## orthorhombic GeTe (space group Cmcm, no. 63)
Boltzmann equation in r2SCAN+D4 results
remark: without scattering by electrons
r²SCAN+rVV10 κ<sub>l</sub>,avg at T = 300 K: 4.2 W/m-K
lattice thermal conductivity along the least conductive direction at 300 K (BTE, r2SCAN): 0.77 W/m-K
κ<sub>L</sub>,max/κ<sub>L</sub>,min at 300 K (r2SCAN, BTE): 7.88
expt.: GeTe (R3m): thermal conductivity 1.75 W/(m K) (polycrystal, 295 K, less the electrons' part, laser flash)

## monoclinic ReNb<sub>4</sub>Ta<sub>4</sub> (space group C2/m, no. 12)
r2SCAN meta-GGA results
net spin moment: 0.0 Bohr magnetons per atom

## tetragonal ordered BeSe<sub>0.75</sub>S<sub>0.25</sub> (space group P-4m2, no. 115), temperature: 300, grain: 20, mass of: S, mass: 48.9
Boltzmann equation in r2SCAN+rVV10, with S's mass set to 48.9 results
r2SCAN Boltzmann-transport lattice thermal conductivity κ<sub>lat</sub> at 300 K, averaged over x, y and z, with the mass of one element artificially changed: 73.82 W/m-K
phonon thermal conductivity κ<sub>ph</sub> in the highest-κ direction at 300 K, from the Boltzmann equation with r2SCAN and a modified mass for one element: 81.61 W/m-K
κ<sub>lat</sub> along the lowest-conductivity axis (T = 300 K, BTE, r²SCAN, mass of one atomic species changed): 58.22 W/m-K
lattice thermal conductivity anisotropy κ<sub>max</sub>/κ<sub>min</sub> at 300 K with one element's mass changed (BTE, r2SCAN): 1.40
r2SCAN BTE isotope-pure κ<sub>ph</sub> at T = 300 K, averaged over directions, with one element assigned a different mass: 132.00 W/m-K
average phonon linewidth-to-frequency ratio at 300 K from the r2SCAN Boltzmann transport equation with the mass of one element modified: 0.25 %

## monoclinic Nb<sub>2</sub>ScO<sub>6</sub>(11-1) (space group P2<sub>1</sub>/c, no. 14)
r2SCAN meta-GGA results
work function φ: 4.4 eV

## monoclinic TaAuCa<sub>2</sub>O<sub>6</sub>(10-1) (space group P2<sub>1</sub>/m, no. 11)
r2SCAN meta-GGA results
surface formation energy: 1.2 J/m²

## tetragonal SnNa<sub>4</sub> (space group I4/m, no. 87)
linear response in PBEsol, with spin-orbit coupling results
electron-phonon coupling constant λ including spin-orbit coupling: 0.17

## Cu2Ge (space group Pnma)
r2SCAN meta-GGA results
B<sub>0</sub>: 107 GPa

## stishovite (SiO<sub>2</sub>)
AMSET without the carriers' screening of phonons (r2SCAN's bands fitted to HSE06's, with spin-orbit coupling) results
AMSET electron drift mobility at T = 900 K: 13 cm²/Vs
(S²σ)_max (n-type, T = 900 K, AMSET): 2.1 μW/(cm K²)
thermoelectric power from AMSET for 10¹⁹ electrons/cm³ at 900 K: -285 uV/K
peak dimensionless figure of merit for electron carriers at 900 K with an assumed phonon thermal conductivity κ<sub>ph</sub>: 0.17
AMSET electron mobility along the second-best axis at 900 K: 12 cm²/Vs
polar optical phonon scattering rate of electrons in the pure crystal at 900 K: 261.0 per ps

## rhombohedral ordered CdSe<sub>0.2</sub>S<sub>0.8</sub> (space group R3m, no. 160)
AMSET without the carriers' screening of phonons (r2SCAN's bands fitted to HSE06's, with spin-orbit coupling) results
POP share of the total hole scattering rate at 600 K (pure crystal): 86 %
p-type power factor anisotropy at 600 K (AMSET, best-axis peak over worst-axis value at the same doping): 8.8
maximum p-type power factor along the best axis at 600 K from AMSET: 3.7 μW/(cm K²)
electrical conductivity σ computed with AMSET for 10¹⁹ cm⁻³ hole doping at 600 K: 12 S/cm
μ<sub>h</sub> (p = 10¹⁹ cm⁻³, 600 K, AMSET): 8 cm²/Vs

## tetragonal NbZrN (space group P4/nmm, no. 129)
r2SCAN meta-GGA results
ω<sub>p</sub>,mid/ω<sub>p</sub>,max (principal values): 1
planar-surface α<sub>s</sub>: 40 %
luminous transmittance in daylight (200 nm film): 0.00 %
plasmonic figure of merit −ε′/ε″ at 555 nm: 0.40
optical reflectance for 555 nm light: 54 %
polarization contrast in reflectance at 555 nm: 9 points

## Zn2Sn2SbAs3 (space group C2)
r2SCAN+rVV10 results
V/N: 26 Å^3/atom

## CuMg2InS4 (space group Pmn21), temperature: 300
r2SCAN meta-GGA results
lattice thermal conductivity along the c axis at 300 K (BTE, r2SCAN): 6.55 W/m-K

## monoclinic V<sub>3</sub>BaO<sub>8</sub> (space group P2<sub>1</sub>/m, no. 11)
r2SCAN meta-GGA results
net spin moment: 0.0 Bohr magnetons per atom

## tetragonal NbLaSi (space group P4/nmm, no. 129)
r2SCAN meta-GGA results
hyperbolic window width ΔE: 0.00 eV
C*: 0.0
L*: 78
CIE a*: 0.00
CIE 1976 colour parameter b*: 0.0
lowest of the three principal plasma energies: 2.14 eV

## tetragonal MgAg<sub>2</sub>GeO<sub>4</sub> (space group I-4, no. 82)
HSE06 hybrid DFT results
calculated energy band gap: 2.0 eV

## monoclinic Sr<sub>2</sub>As<sub>2</sub>O<sub>7</sub> (space group C2/m, no. 12)
TASK results
calculated offset of the lowest direct gap above the band gap from the TASK meta-GGA: 0.07 eV